Simulation summary

| Crystal | Symmetry | Case | Method | Remark | Calculated E_gap [eV] | experiment |
|---|---|---|---|---|---|---|
| YSc₂InN₄ | #25 | -2% (010) biaxial strain | SCAN0 | - | 2.85 | - |
| ordered Ga₀.₂₅Al₀.₇₅P₀.₇₅Sb₀.₂₅ | #8 | - | r2SCANh | - | 1.12 | - |
| LaHBr₂ | #160 | in the unit cell of LaHCl₂ | M08-SO | - | 6.75 | - |
| RhSn₂ | #225 | - | r2SCAN-L | - | 0.00 | RhSn2 (C16, I4/mcm): band gap = 0 eV (a metal, no gap) |
| CsCaP | #129 | ε_biax = +1% in the (001) plane, all other strains zero | SCAN0 | - | 3.16 | - |
| AlZn₃ | #166 | -3% (0001) biaxial strain | HSE06 hybrid DFT | doubtful: it relaxed to a cell whose proportions differ from the given one's by over 8% | 0.00 | - |
| magnesium tantalate | #12 | - | HSE06 hybrid DFT | - | 6.13 | MgTa2O6 (P42/mnm): optical gap = 4.28 eV (at an unstated temperature, from the absorption edge in transmission, on a single crystal) |
| AgAu3SnSb | Pmm2 | - | WC | - | 0.00 | - |
| NbWAu₂ | #47 | - | HSE06 hybrid DFT | - | 0.00 | - |
| Ga₂GeTe | #122 | ε_biax = +3% in the (001) plane, all other strains zero | DFT (PBEsol) | - | 0.00 | - |
| LaCo₂Al | #166 | - | HSE06 hybrid DFT | - | 0.00 | - |
| YMoN3 | Ama2 | - | HSE06 hybrid DFT | - | 2.00 | - |
| CuC₂NH₂Br | #2 | -1.2% (010) biaxial strain | DSH+SOC | - | 3.43 | - |
| ordered Hg₀.₂Cd₀.₈S₀.₂Te₀.₈ | #160 | ε_biax = +1.6% in the (0001) plane, all other strains zero | r2SCANh | - | 0.76 | - |
| ordered TiTaSi₀.₂₅Ge₀.₇₅ | #38 | - | HSE06 hybrid DFT | - | 0.00 | - |
| MnCo2Sn | Fm-3m | +3.38% shear strain between [110] and [001] | DFT-LDA | - | 0.00 | - |
| Ga₂Al₂N₃Sb | #8 | - | BLYP | - | 0.00 | - |
| PtTeCl₂ | #11 | - | r2SCAN+rVV10 | - | 1.59 | - |
| Hf₂H₄Se₃S | #8 | - | HSEsol | - | 1.28 | - |
| CsLaO₂ | #194 | - | r2SCAN+D4 | - | 3.36 | - |
| LaCu₂Zn₂ | #139 | +1% (110) biaxial strain | HSE06 hybrid DFT | - | 0.00 | - |
| Ba2CaWO6 | C2/m | -1% uniaxial strain along [001] | DD-r2SCANH | - | 5.29 | unstrained Ba2CaWO6 (I4/m): optical gap = 3.6 eV (at room temperature, from the onset of optical absorption) |
| SbNbO₄ | #36 | -0.8% (001) biaxial strain | DFT (PBEsol) | - | 2.10 | unstrained SbNbO4 (Pna21): band gap = 3.1 eV (powder, diffuse reflectance) |
| GeBi₄Te₇ | #164 | - | evGW0@PBEsol | - | 0.77 | band gap = 0.21 eV (electrical resistivity) |